DFT results

- cubic SnS2 (Fd-3m): HSE06@PBE calculated minimum direct band gap 2.093 eV; vs experiment: SnS2 (P-3m1): smallest direct gap = 2.88 eV (optical measurement)
- Ga5AlAs6 (C222), -1% biaxial strain in the (001) plane: HSE06@PBE calculated minimum direct band gap 1.084 eV
- rhombohedral SnZnO3 (R3c), (0001)-plane biaxial strain: +3%: GGA-PBE calculated minimum direct band gap 0.850 eV; vs experiment: unstrained SnZnO3 (R3c): band gap = 3.4 eV
- YTaO4 (P-4m2): WC calculated minimum direct band gap 2.887 eV; vs experiment: YTaO4 (C2/c): band gap = 5.0 eV (transmittance)